Calculations on rhombohedral ordered ZnS₀.₅Te₀.₅ in R3m (-1.5% uniaxial strain along [0001]) with HSE06@PBE yield a calculated lowest direct band-gap energy E_dir of 1.175 eV. With PBEsol, we obtain for tetragonal BAl₂As₂Sb in I4̄m2 (remark: doubtful: the gap is so narrow that the bands may be crossed or inverted) a calculated lowest direct band-gap energy E_dir of 0.200 eV. With PBE0, we obtain for zinc-blende AlP in F-43m a calculated lowest direct band-gap energy E_dir of 4.906 eV. As measured, it has a smallest direct gap of 3.58 eV (zincblende, 300 K). With GW (G0W0 from PBE), we obtain for oldhamite (calcium sulphide) a calculated lowest direct band-gap energy E_dir of 4.976 eV. Experiment gives it a smallest direct gap of 5.34 eV (NaCl type, single crystal, 2 K, direct gap at X point). Calculations on fluorite-type strontium chloride with LDA (VWN) yield a calculated lowest direct band-gap energy E_dir of 5.140 eV. Experiment gives it a band gap of 7.5 eV (Cl K and L2). Calculations on wurtzite boron phosphide (+3% uniaxial strain along [0001], other dimensions held) with HSE06@PBE yield a calculated lowest direct band-gap energy E_dir of 3.472 eV. Measurements on BP (F-43m) find a smallest direct gap of 4.25 eV (film, photo- and electroreflectance). With SCAN, we obtain for tetragonal ordered Mg₀.₇₅Zn₀.₂₅O in I4/mmm a calculated lowest direct band-gap energy E_dir of 4.376 eV. With GW (G0W0 from PBE), we obtain for cubic zinc sulphide (-3% biaxial strain in the (001) plane, other dimensions held) a calculated lowest direct band-gap energy E_dir of 3.639 eV. When unstrained ZnS (sphalerite, F-43m) is measured, the band gap is 3.6 eV (at Γ).